- Pb7S2Se5 in C2/m, neutral V_Pb center (site 1 of 4), 42-atom cell: HSE calculated largest spacing between adjacent energy levels near the Fermi level 0.794 eV, calculated electronic gap between occupied and empty levels 0.000 eV
- Ba2Na2O2S4U in P-1, Li_Na center, 1 in 8: SCAN0 calculated largest spacing between adjacent energy levels near the Fermi level 3.598 eV, calculated electronic gap between occupied and empty levels 3.598 eV
- S10Sn3Zr2 in P-3m1: HSE06+D3(BJ) calculated largest spacing between adjacent energy levels near the Fermi level 1.815 eV, calculated electronic gap between occupied and empty levels 1.815 eV
- ordered Cd0.25Zn0.75O in Pmm2, Al_Zn center (site 2 of 2), 1 in 12: PBEsol+U calculated largest spacing between adjacent energy levels near the Fermi level 0.372 eV, calculated electronic gap between occupied and empty levels 0.000 eV; vs measured: Cd0.25Zn0.75O (alloy, P63mc): band gap 2.46 eV (film, near-band-edge luminescence)